germanium carbide (GeC) [P3m1], Al substituting for Ge (site 5 of 5), 1-in-15 replacement by PET-OMAD-S+D3(BJ) (machine-learned potential) => ΔE_sub 0.17 eV
strontium silver selenide (SrAg₅Se₄) [Immm], (100) slab, d_slab = 8.4 Å by r2SCAN meta-GGA => mean NN distance 2.655 angstrom, film thickness t from the outermost nuclear positions 7.316 angstrom, minimum atomic pair distance r_min 2.511 angstrom
Fe₇PtNi₆ intermetallic [P4/mmm] by DFT (PBEsol) => ΔH_f -0.05 eV atom⁻¹
Fe₂Rh₈PtAuGa₄ [I4/mmm] by WC => magnetic moment 0.49 μ_B/atom
magnesium mercury zinc telluride (Mg₂HgZnTe₄) [P-4m2], Ga substituting for Hg, 1-in-4 replacement by HSE06 hybrid DFT (remark: doubtful) => cell spin magnetic moment 0.500 μ_B, largest single-site spin moment (m_max) 0.131 μ_B
FeCo2Ge2 [Pmma] by AM05+SOC => electronic density of states near the Fermi level (within about 0.4 eV) 0.905 states/eV per atom, largest single-site spin moment (m_max) 2.177 μ_B, largest orbital moment magnitude on any atom 0.049 μ_B
Tl2Hg3Se4 [C2/c], As substituting for Se (site 1 of 2), 1 in 16 by SG4 (remark: doubtful: it includes the strain energy of another functional's geometry) => ΔE_sub 1.39 eV
Hf₂Se₃Te [Pm], Cl substituting for Se (site 2 of 3), 1-in-12 replacement by rVV10 => electronic density of states near the Fermi level (within about 0.4 eV) 0.282 states/eV per atom
CoC₄N₂H₄Cl₂, atomically thin sheet by HSE06 hybrid DFT => calculated largest eigenvalue gap in the neighborhood of the Fermi level 3.016 eV, calculated HOMO-LUMO gap 3.016 eV, largest single-site spin moment (m_max) 2.692 μ_B
orthorhombic nickel monosilicide [Pnma] by DFT (PBEsol) => V/N 11.8 Å³/atom [experiment: volume 12.09 Å³/atom (diffraction)]
CuInSeS [P1] by r2SCAN meta-GGA => ΔH_f -0.57 eV atom⁻¹
PdTl₂BrCl₅ [I4mm] by HSE06 hybrid DFT => V/N 28.3 Å³/atom
CdAlSbTe [R3m], Bi substituting for Te, 1-in-7 replacement by DFT (PBEsol) (remark: doubtful) => cell spin magnetic moment 0.357 μ_B, largest single-site spin moment (m_max) 0.059 μ_B
Ta₄Nb₄HfTiC₁₀ [P2/m] by MACE-MPA-0 (machine-learned potential) => G_VRH 200.5 GPa, VRH-averaged elastic modulus E 501.7 GPa, highest phonon frequency at q = 0 for the cell used in the calculation 695.1 1/cm, ΔE_mix vs. R-3m Ta₂Nb₂TiC₅ and R-3m Ta₂Nb₂HfC₅ 0.794 meV/atom, Hill-averaged Poisson ratio 0.251, v_L (polycrystal) 7.547 km/s
Sr2Rh3PtGa4 [P-4m2], neutral Rh vacancy (5-fold site), 30-atom cell by TASK => electronic density of states near the Fermi level (within about 0.4 eV) 0.388 states/eV per atom
(10-10)-oriented hcp tin surface [P6₃/mmc], d_slab = 11.7 Å by DFT (PBEsol) => work function φ 4.17 eV [experiment: Sn (phase not stated): work function 4.42 eV (polycrystal, less well substantiated, contact potential difference)]